DFT results

PET-OMat-S (machine-learned potential) run on cubic Ti3InN (Pm-3m), +2% biaxial strain in the (001) plane (remark: without LO-TO splitting) finished: top zone-centre optical mode = 604 1/cm
r²SCAN run on rhombohedral ordered ZnS0.2Se0.8 (R3m), +1.2% biaxial strain in the (11-20) plane (remark: without LO-TO splitting) finished: top zone-centre optical mode = 310 1/cm
PET-OMat-S (machine-learned potential) run on tetragonal Rh2NiGe (P4/mmm) (remark: without LO-TO splitting) finished: top zone-centre optical mode = 253 1/cm
optPBE-vdW run on infinite-layer SrCuO2 (P4/mmm), +1.6% biaxial strain in the (001) plane (remark: without LO-TO splitting) finished: top zone-centre optical mode = 429 1/cm [measured: unstrained SrCuO2 (Cmcm): highest zone-centre phonon 580 cm⁻¹ (single crystal, polarized far-infrared reflectivity fit)]
LDA run on CrB-type YSi (Cmcm) (remark: without LO-TO splitting) finished: top zone-centre optical mode = 351 1/cm
PET-OMat-S (machine-learned potential) run on cubic RhCo7 (Fm-3m), on the lattice of RhCu7 (remark: without LO-TO splitting) finished: top zone-centre optical mode = 224 1/cm
PBEsol run on monoclinic Mg2Rh (C2/c) (remark: without LO-TO splitting) finished: top zone-centre optical mode = 379 1/cm
PBEsol run on Cs2YbCl4 (I4/mmm), at 4.5 GPa (remark: without LO-TO splitting) finished: top zone-centre optical mode = 331 1/cm
PET-MAD-S 1.6 (machine-learned potential) run on Cs2LiIrCl6 (Fm-3m) (remark: without LO-TO splitting) finished: top zone-centre optical mode = 320 1/cm
PBEsol run on Li6AsO5I (F-43m) (remark: without LO-TO splitting) finished: top zone-centre optical mode = 787 1/cm
r²SCAN run on tetragonal AuGaTe2 (I-42d) (remark: without LO-TO splitting) finished: top zone-centre optical mode = 198 1/cm
SevenNet-0 (machine-learned potential) run on rhombohedral PdRuF6 (R-3), -0.5% biaxial strain in the (0001) plane (remark: without LO-TO splitting) finished: top zone-centre optical mode = 500 1/cm